Computed values

## MgZnAl (F-43m, #216)
GGA-PBEsol results
volume: 19.0 Å³/atom

## Ge5C3 (I-42m, #121)
PET-OMat-S+D3(BJ) (machine-learned potential) results
volume: 14.2 Å³/atom

## Mg2Pd3Sb (P-3m1), +2.4% biaxial strain in the (0001) plane
GGA-PBEsol results
volume: 16.9 Å³/atom

## Zr2TaSiC4 (P3m1, #156), biaxial ε_∥ = +1.5%, (11-20) plane
v2-sregTM results
density of states within about 0.2 eV of the Fermi level: 0.409 states/eV per atom

## Sc2CdO4 (R3m, #160), in the Sc2ZnO4 lattice
HSE06+BSE results
binding energy of the lowest direct exciton: 0.478 eV
energy of the lowest bright exciton: 3.548 eV
refractive index at 589 nm with excitons: 2.122

## Nb2Se (P4/nmm, #129)
SCAN+rVV10 results
volume: 19.0 Å³/atom
measured: Nb2Se (C2/m): volume = 18.51 Å³/atom (diffraction)

## CsZnBiF6 (P312), -1% biaxial strain in the (10-10) plane
GW (G0W0@HSE06) results
computed band gap: 7.85 eV

## LaRhNiP2 (I-4m2, #119)
HSE results
bulk modulus: 145 GPa

## MgLa2 (Cmcm, #63), biaxial ε_∥ = -0.5%, (001) plane
SevenNet-l3i5 (machine-learned potential) results
volume: 33.0 Å³/atom

## PbSn3Te3Se (Amm2, #38)
MACE-MPA-0 (machine-learned potential) results
remark: doubtful: the cells may differ in a second way, such as a distortion that only some of them made, so their differences needn't come from the stated change
highest zone-centre vibration of the computed cell: 121.7 cm⁻¹

## Cs2RbTlPd2S4 (Cm, #8)
GGA-PBEsol results
volume: 26.8 Å³/atom

## Mg2In3GaO8 (R-3m, #166)
HSE results
computed smallest direct gap: 3.633 eV